Q: What does r2SCAN give for HfTiZr2O8 in I-42m?
A: The a is 5.031 Å, the length of lattice vector c is 10.40 Å, the D_calc is 6.769 g/cm^3, the nearest-neighbor distance averaged over all atoms is 1.983 Å, the smallest first-neighbour distance of titanium is 1.856 Å and the first-shell Ti bond distance (max.) is 1.856 Å.

Task: estimate the PBEsol result for double perovskite Ba₂YNbO₆ (-1% equibiaxial strain in (111)).
Answer: a 8.376 Å, D_calc 6.246 g/cm^3, nearest-neighbor distance averaged over all atoms 2.197 Å, smallest first-neighbour distance of barium 2.944 Å, first-shell Ba bond distance (max.) 3.010 Å and lattice strain perpendicular to the (111) planes 0.919 %
Measurements on unstrained Ba2YNbO6 (Fm-3m) find a = 8.434 Å (295 K, powder XRD). Measurements on unstrained Ba2YNbO6 (Fm-3m) find a density of 6.11 g/cm³.

Q: What does PBE give for Ba4HfZrTi2O12 in Amm2 (-2% biaxial strain in the (100) plane)?
A: The a is 8.270 Å, the unit-cell parameter b is 8.099 Å, the length of lattice vector c is 8.248 Å, the D_calc is 6.653 g/cm^3, the nearest-neighbor distance averaged over all atoms is 2.140 Å and the smallest first-neighbour distance of zirconium is 2.028 Å.

Task: estimate the PBE+U result for EuIr₉P₅ in P6₃/mmc, no. 194.
Answer: a 6.821 Å and length of lattice vector c 12.36 Å

Q: What does PBE give for Ni₃AgCu₂Sn₂ in Pmm2, no. 25 (+3.6% equibiaxial strain in (001))?
A: The a is 4.512 Å, the unit-cell parameter b is 5.926 Å, the length of lattice vector c is 4.470 Å, the D_calc is 9.011 g/cm^3, the nearest-neighbor distance averaged over all atoms is 2.624 Å and the smallest first-neighbour distance of copper is 2.626 Å.

Task: estimate the r2SCAN result for PdAu₄Cu₃Sn₄ in C2/m, no. 12.
Answer: a 5.807 Å, unit-cell parameter b 13.02 Å, length of lattice vector c 5.822 Å, D_calc 11.79 g/cm^3, nearest-neighbor distance averaged over all atoms 2.700 Å and angle between the a and c axes of the conventional cell 93.27 degrees

Q: What does PBE+D3(BJ) give for ScPSe₂Te₂ in P6̄m2, no. 187?
A: The a is 3.690 Å, the length of lattice vector c is 12.06 Å, the D_calc is 5.709 g/cm^3 and the nearest-neighbor distance averaged over all atoms is 2.738 Å.

Task: estimate the LDA result for Bi₂Ru₂O₇ in Fd3̄m, no. 227.
Answer: a 10.18 Å, D_calc 9.228 g/cm^3, nearest-neighbor distance averaged over all atoms 2.031 Å, smallest first-neighbour distance of bismuth 2.203 Å and first-shell Bi bond distance (max.) 2.203 Å
Experimentally, Bi2Ru2O7 (Fd-3m) has a = 10.293 Å (pyrochlore, powder, diffraction).

Task: estimate the PBEsol result for ordered Hf₀.₅Zr₀.₅ in P6̄m2, no. 187 (under an applied pressure of 6 GPa).
Answer: a 3.112 Å, length of lattice vector c 4.997 Å, D_calc 10.69 g/cm^3, nearest-neighbor distance averaged over all atoms 3.078 Å, smallest first-neighbour distance of hafnium 3.078 Å and first-shell Hf bond distance (max.) 3.112 Å

Task: estimate the PBE result for CoPd in R3̄m, no. 166 (under uniaxial strain of +2.25% in the [0001] direction).
Answer: a 2.667 Å, length of lattice vector c 13.18 Å, D_calc 10.15 g/cm^3, nearest-neighbor distance averaged over all atoms 2.667 Å, smallest first-neighbour distance of cobalt 2.667 Å and first-shell Co bond distance (max.) 2.682 Å

Task: estimate the PBE result for Mg2HfGeO6 in R3 (+1.5% biaxial strain in the (0001) plane).
Answer: a 5.274 Å, length of lattice vector c 13.87 Å, D_calc 5.900 g/cm^3, nearest-neighbor distance averaged over all atoms 1.995 Å, smallest first-neighbour distance of hafnium 2.054 Å and first-shell Hf bond distance (max.) 2.185 Å

Task: estimate the PBE+U result for Mn₃Ni₄AgO₁₂ in R3̄, no. 148.
Answer: a 10.68 Å and length of lattice vector c 6.020 Å

Q: What does PBEsol give for W3Cu2Al4 in C222?
A: The a is 4.742 Å, the unit-cell parameter b is 8.063 Å, the length of lattice vector c is 6.775 Å, the D_calc is 10.08 g/cm^3 and the nearest-neighbor distance averaged over all atoms is 2.588 Å.

Q: What does PBEsol give for W₂NiCuAl₄ in P4/mmm, no. 123 (+0.8% equibiaxial strain in (001))?
A: The a is 3.837 Å, the length of lattice vector c is 7.567 Å, the D_calc is 8.912 g/cm^3, the nearest-neighbor distance averaged over all atoms is 2.683 Å, the smallest first-neighbour distance of nickel is 2.673 Å and the first-shell Ni bond distance (max.) is 2.713 Å.

Q: What does PBE give for HfSiC₂ in P6₃mc, no. 186?
A: The a is 3.309 Å, the length of lattice vector c is 11.18 Å, the D_calc is 7.224 g/cm^3, the nearest-neighbor distance averaged over all atoms is 1.976 Å, the smallest first-neighbour distance of carbon is 1.901 Å and the first-shell C bond distance (max.) is 2.222 Å.

Task: estimate the PBE result for Cs2Rb2Cl3Br in P4mm.
Answer: a 5.874 Å, length of lattice vector c 8.329 Å, D_calc 3.600 g/cm^3, nearest-neighbor distance averaged over all atoms 3.561 Å, smallest first-neighbour distance of chlorine 3.522 Å and first-shell Cl bond distance (max.) 4.331 Å